First-principles data

compound & space group & system & method & remark & result & experiment \\
\hline
monoclinic gallium sesquisulfide (010) & Cc, no. 9 & 9.6 Å film & PBEsol & - & CBM depth below vacuum 4.3 eV & - \\
tetragonal barium titanium oxide & P4mm, no. 99 & - & PBEsol & - & a-axis length 3.968 Å; unit-cell edge length c 4.069 Å; volumetric mass density 6.045 g/cc; mean nearest-neighbour (NN) spacing 2.089 Å; avg. distance from Ba to its 12 NNs 2.831 Å & a = 3.99, c = 4.03 Å (tetragonal perovskite, 298 K, diffraction), density = 6.02 g/cm³ (perovskite) \\
TiAgGe & P-62m, no. 189 & - & PBE & - & density of electronic states g(E) within roughly 0.2 eV on either side of the Fermi level 0.841 states/eV per atom; degree of spin polarisation around E_F 16.81 %; maximum spin magnetic moment on a single atom 0.429 μ_B & - \\
Fe2Li2PAs & P4mm, no. 99 & neutral antisite lithium on the phosphorus sublattice, 24-atom cell & LDA & - & density of electronic states g(E) within roughly 0.4 eV on either side of the Fermi level 0.574 states/eV per atom; degree of spin polarisation around E_F -32.97 %; total magnetic moment per cell 5.904 μ_B; maximum spin magnetic moment on a single atom 1.588 μ_B & - \\
Ga3P2As (010) & Cm, no. 8 & 11.7 Å film & PBE+D3(BJ) & - & CBM depth below vacuum 4.1 eV & - \\
3C-gallium(III) phosphide (110) & - & 3.8 Å film & HSE06@PBE & - & valence band maximum below the vacuum level 6.0 eV & ionisation energy = 6.01 eV ((110) face) \\
MoSeTe & R3m, no. 160 & - & PBE+D3(BJ) & - & a-axis length 3.388 Å; unit-cell edge length c 19.59 Å; volumetric mass density 7.739 g/cc; mean nearest-neighbour (NN) spacing 2.593 Å; average spacing between neighboring layers 6.530 Å & - \\
ZnLi6O4 & P4_2/nmc, no. 137 & zinc-site copper, 1 in 4 & PET-OMat-S (machine-learned potential) & - & substitution energy E_sub 2.3 eV & - \\
Cr2Rb3Cl9 & P6_3/mmc, no. 194 & chromium-site tantalum, 1 in 4 & HSE06 & - & theoretical widest DOS gap near the Fermi level E_F 2.846 eV; theoretical energy gap between occupied and unoccupied states 0.576 eV; total magnetic moment per cell 11 μ_B; maximum spin magnetic moment on a single atom 3.271 μ_B & - \\
WTi9Ge6 & Amm2, no. 38 & neutral vacancy on the titanium sublattice (site 1 of 4), 32-atom cell, from the pure elements & r²SCAN & doubtful: it includes the strain energy of another functional's geometry & E_f 2.7 eV & - \\
Ge2SiCN4O2 & P1 & - & PBEsol & - & volume 11 Å^3/atom & - \\
FeB-type titanium monosilicide (001) & Pnma, no. 62 & 9.9 Å film & r²SCAN+rVV10 & - & density of electronic states g(E) within roughly 0.2 eV on either side of the Fermi level 0.772 states/eV per atom & - \\
Fe (elemental iron) & Fm-3m, no. 225 & - & r²SCAN & doubtful & density of electronic states g(E) within roughly 0.2 eV on either side of the Fermi level 1.595 states/eV per atom; Fermi velocity averaged over the Fermi surface 3.765 10⁵ m/s & - \\
Pd3P2S8 (palladium thiophosphate) & P-3m1, no. 164 & palladium-site indium, 11.1% In & HSE06@PBE & - & theoretical widest DOS gap near the Fermi level E_F 1.421 eV; theoretical energy gap between occupied and unoccupied states 0.627 eV; total magnetic moment per cell 1 μ_B; maximum spin magnetic moment on a single atom 0.167 μ_B & undoped Pd3P2S8 (P-3m1): band gap = 2.12 eV \\
B2NP & R3m & (11-20) surface, 10.1 Å film & r²SCAN & doubtful: it includes the strain energy of another functional's geometry & surface energy γ 0.4 J m⁻² & - \\
WHfO5 & Pm, no. 6 & oxygen-site fluorine (site 5 of 5), 1 in 20 & PBEsol & - & density of electronic states g(E) within roughly 0.4 eV on either side of the Fermi level 0.061 states/eV per atom & - \\